At the PBEsol+DMFT level, As2FePdSr in F222, No. 22 (uniaxial [001] strain of +0.8%) shows a largest long-lived d-shell local moment in the paramagnetic state of 1.959 μ_B and a highest instantaneous on-site magnetic moment of the d electrons of 2.399 μ_B.
According to M06-HF, BaCu2Se2 in Pnma (+2.4% biaxial strain in the (001) plane) has a computed minimum direct band gap of 6.925 eV. Experiment gives unstrained BaCu2Se2 (Pnma) a band gap of 1.8 eV (powder, 295 K, diffuse reflectance).